We ran PET-OMat-S (machine-learned potential) on B2NP (space group P3m1) (+0.75% biaxial strain in the (0001) plane) and found that its mean lattice thermal conductivity at 300 K is 28.46 W/(m K), its lattice thermal conductivity across the c axis at 300 K is 22.36 W/(m K), its lattice thermal conductivity along the c axis at 300 K is 40.66 W/(m K) and its mean lattice thermal conductivity at 300 K with a single isotope of each element is 29.16 W/(m K).
We ran PBE+D3 on BN (space group F-43m) (+3% biaxial strain in the (110) plane) and found that its mean electron mass is 0.39 m_e.
We ran r2SCAN+D3(BJ) on NaHF2 (space group R-3m) and found that its volume is 11.5 Å³/atom. In the lab, it shows a volume of 11.98 Å³/atom (diffraction).
We ran MACE-MPA-0 (machine-learned potential) on Zn2STe (space group P-4m2) (+3% biaxial strain in the (001) plane, other dimensions held) and found that its energy relative to the unstrained cell is 13.93 meV/atom and its mean in-plane stress, positive in tension is 2.812 GPa.
When wurtzite AlN (+3% uniaxial strain along [11-20], other dimensions held) is calculated with HSE06 hybrid DFT, the theoretical band gap is 5.17 eV. Measurements on unstrained AlN (wurtzite, P63mc) find a band gap of 6.28 eV (300 K).
We ran r2SCAN meta-GGA on rutile-type SiO2 (at 8 GPa) and found that its volume is 7.6 Å³/atom. As measured, SiO2 (P42/mnm) at ambient pressure has a volume of 7.77 Å³/atom (300 K, diffraction).
We ran DFT (PBEsol) on MgZn2O3 (space group P3m1) (+0.5% uniaxial strain along [0001]) and found that its mean transverse strain is -0.142 %.
When rock-salt PbSe (-0.8% biaxial strain in the (001) plane) is calculated with GW (G0W0 from PBE), the theoretical smallest direct gap is 0.534 eV. Experiment gives unstrained PbSe (rocksalt, Fm-3m) a smallest direct gap of 0.29 eV (300 K, direct).
When B2 RhAl (space group Pm-3m) is calculated with DFT (PBEsol), the electron-phonon coupling constant λ is 0.117 and the electrons' mean free path at 300 K is 55.93 nm.
We ran PET-OMat-S+D3(BJ) (machine-learned potential) on BAlN2 (space group R3m) and found that its volume is 8.2 Å³/atom.
We ran PET-MAD-S 1.6 (machine-learned potential) on VNb2CN2 (space group I4/mmm) and found that its shear modulus (Hill average) is 108.1 GPa, its Young's modulus (Hill average) is 284.0 GPa, its elastic constant C11 is 423.2 GPa, its elastic constant C12 is 311.9 GPa, its elastic constant C13 is 106.4 GPa and its elastic constant C33 is 425.4 GPa.
When GaAlN2 (space group P3m1) (+1.2% biaxial strain in the (0001) plane) is calculated with DFT (PBEsol), the volume is 11.1 Å³/atom.
When NaNCO (space group R3m) (-2% biaxial strain in the (11-20) plane) is calculated with DFT (PBEsol), the volume is 14.0 Å³/atom. As measured, unstrained NaNCO (R3m) has a volume of 13.93 Å³/atom (diffraction).
We ran LDA+U on wurtzite ZnO (space group P63mc) (+2% uniaxial strain along [0001]) and found that its energy relative to the unstrained cell is 1.981 meV/atom.
When AgMgPdSn (space group F-43m) is calculated with PET-OMAD-S (machine-learned potential), the shear modulus (Hill average) is 25.24 GPa, the Young's modulus (Hill average) is 69.73 GPa, the elastic constant C11 is 107.5 GPa, the elastic constant C12 is 92.86 GPa, the elastic constant C44 is 53.85 GPa and the Poisson's ratio (Hill average) is 0.381.
When Cu2O (space group Pn-3m) is calculated with TPSS, the hole mass (harmonic mean over directions) is 0.416 m_e. In experiments on it, the hole mass is 0.56 m_e.